Computed values

Within DFT-PBEsol, CePt2Be2N (space group I4/mmm, tetragonal) is found to have a B_0 of 168 GPa. Sc3GaO6 (space group Ia-3, cubic) (non-spin-polarized) was studied in DFT (r2SCAN), where its calculated smallest direct gap equals 3.29 eV. Ba16BeMn7I48 (space group P-1, triclinic) was studied in r2SCAN+U+rVV10 (remark: the magnetic order is undecided), where its maximum local moment m_max equals 4.61 Bohr magnetons, its magnetization equals 0.02 T and its FM stabilisation energy against the most favourable competing order equals -1 meV per magnetic atom. Within BEEF-vdW, on RPBE's structures, Co2AlSn (110) (space group Fm-3m, cubic) is found to have an E_ads(O) from BEEF-vdW of -0.75 eV. Within DFT (r2SCAN), thallium bismuth sulfide (space group P-1, triclinic) (non-spin-polarized) is found to have an average volume per atom of 28.6 Å³/atom. As measured, TlBiS2 (R-3m) has a volume of 26.59 Å³/atom (295 K, diffraction). gamma-eucryptite (LiAlSiO4) (space group Pc, monoclinic) was studied in DFT (r2SCAN), where its average volume per atom equals 11.5 Å³/atom. Experimentally, LiAlSiO4 (Pc) has a volume of 11.67 Å³/atom (diffraction). LaY17Ir6O36 (space group P1) was studied in r2SCANh, where its net magnetic moment μ equals 0.00 μB/atom. CoGaSn (space group F-43m) was studied in DFT (r2SCAN), where its crystallographic density D_x equals 8.09 g/cm3, its signed distance to the hull of all other phases (positive above) equals 127 meV per atom, its crystal binding energy relative to isolated atoms equals 3.61 eV/atom and its electronic DOS g(E_F) equals 0.64 per eV per atom.